DFT results

* antifluorite Li2Se in Fm-3m: PBE0 computed direct band gap 4.989 eV
* Al5GaP6 in Cm, +1% biaxial strain in the (100) plane: PBE0@PBE computed direct band gap 3.247 eV
* La2O2Se in P-3m1, +1% uniaxial strain along [0001]: TPSS computed direct band gap 2.615 eV
* SnMgN2 in R3m: HSEsol computed direct band gap 0.643 eV; vs observed: SnMgN2 (alloy, Fm-3m): band gap 2.3 eV
* zinc-blende CdTe in F-43m, +1% uniaxial strain along [111]: revPBE computed direct band gap 0.829 eV; vs observed: unstrained CdTe (F-43m): band gap 1.44 eV (298 K)
* ordered Mg0.5Zn0.5O in I41/amd, +1% uniaxial strain along [100], other dimensions held: GLLB-SC computed direct band gap 4.800 eV; vs observed: Mg0.5Zn0.5O (alloy, P63mc): band gap 4.5 eV (film)
* KRbS3 in Cmc21, +1.5% uniaxial strain along [001]: HSE06@PBE computed direct band gap 2.438 eV
* double perovskite ReNaBa2O6, on the lattice of Ba2InReO6: LDA computed direct band gap 1.911 eV
* Bi2Al2As3Cl3, sheet: r²SCAN computed direct band gap 1.300 eV
* clinocervantite (SbO2): HSE computed direct band gap 3.518 eV; vs observed: SbO2 (Pna21): band gap 3.26 eV (powder, UV-vis absorption at room temperature)
* Zn5MgO6 in Cm: r²SCAN computed direct band gap 1.526 eV
* MgZn2Se3 in P3m1: GW (G0W0 from PBE) computed direct band gap 2.794 eV